PBEsol run on Hf2AsP in R3m, No. 160 finished: incompressibility = 145 GPa
PBEsol run on InPO4 in I4_1/amd, No. 141 finished: incompressibility = 150 GPa; vs lab value: InPO4 (Cmcm): bulk modulus 97 GPa (powder, synchrotron XRD in a diamond anvil cell)
PBEsol run on Ru2GeSb in Pmc2_1, No. 26 finished: incompressibility = 173 GPa
PBEsol run on CuIr2Mo in I4/mmm, No. 139 finished: incompressibility = 311 GPa
PBEsol run on PdTa4 in I4/mmm, No. 139 finished: incompressibility = 215 GPa
SevenNet-0 (machine-learned potential) run on GaPOS3 in P1 finished: incompressibility = 22 GPa
PBEsol run on In3AlZn2Y6 in I4mm, No. 107 finished: incompressibility = 67 GPa
PBEsol run on GaCuMg2Sr in I4mm, No. 107 finished: incompressibility = 45 GPa
HSE06 run on SnAu7 in Fm-3m, No. 225 finished: incompressibility = 131 GPa
HSE06 run on RuCoAl in Cmcm finished: incompressibility = 179 GPa
MACE-MPA-0 (machine-learned potential) run on Ba2RuGaO6 in Fm-3m (remark: not the ground state) finished: incompressibility = 138 GPa
PET-MAD-S 1.6 (machine-learned potential) run on Cu3Ta in Fm-3m, No. 225 finished: incompressibility = 184 GPa
rVV10 run on GeScSbSe in P3m1, No. 156 finished: incompressibility = 27 GPa
optB88-vdW run on Ba2HFCl2 in P-4m2, No. 115 finished: incompressibility = 45 GPa
MACE-MPA-0 (machine-learned potential) run on AlRuTa2 in Immm, No. 71 finished: incompressibility = 212 GPa
PET-OMat-S+D3(BJ) (machine-learned potential) run on Ga2In2SSe3 in Cm, No. 8 finished: incompressibility = 30 GPa
SOGGA run on Ag4Pd2Ca in I4/mmm, No. 139 finished: incompressibility = 112 GPa
PET-OMAD-S (machine-learned potential) run on PbSnBe2Sb4 in I-4, No. 82 finished: incompressibility = 49 GPa
r²SCAN run on Ag2MgTe2 in P-3m1, No. 164 finished: incompressibility = 53 GPa
PBEsol run on Ba3SiO in Imma, No. 74 finished: incompressibility = 42 GPa
PBEsol run on VCu3S3Te in R3m, No. 160 finished: incompressibility = 48 GPa
PBEsol run on Y2Sc2CAs2 in I4/mmm finished: incompressibility = 98 GPa
PBEsol run on AlZr2Mg in I4/mmm, No. 139 finished: incompressibility = 89 GPa
PBEsol run on Sr2BrCl3 in P-4m2, No. 115 finished: incompressibility = 36 GPa